In the lab, Li2MoO4 (R-3) shows a volume of 13.49 Å³/atom (150 K, diffraction). phenacite-type lithium molybdate was studied in r²SCAN+U, where its volume equals 13.4 Å³ per atom. Within r²SCAN, monoclinic Fe8Co2Cu (601) (C2/m) is found to have an electron work function of 4.77 eV. rhombohedral SbSiTe3 (R-3) was studied in AFQMC on cohesion (with the RPA's size correction), where its AFQMC atomization energy per atom equals 3.07 eV/atom and its proportion of the cohesion energy arising from correlation effects equals 68 %. half-Heusler TiRhSb was studied in r²SCAN, where its volume equals 19.0 Å³ per atom. In the lab, FeSbS (P21/c) shows a volume of 16.59 Å³/atom (diffraction). monoclinic FeSbS (P21/c) was studied in r²SCAN, where its volume equals 16.4 Å³ per atom. Within HSEsol, tetragonal Li2SrP2 (I4/mmm) is found to have a calculated band gap of 0.54 eV. hexagonal Ti2Ge (P-62m) was studied in r²SCAN, where its elastic shear modulus equals 81 GPa and its tensile modulus equals 205 GPa. orthorhombic FeAsO3 (Pnma) was studied in HSE06, where its maximum local magnetic moment equals 4.02 Bohr magnetons, its μ0M equals 0.00 T and its min(E_non-FM) − EFM equals -97 meV per magnetic atom.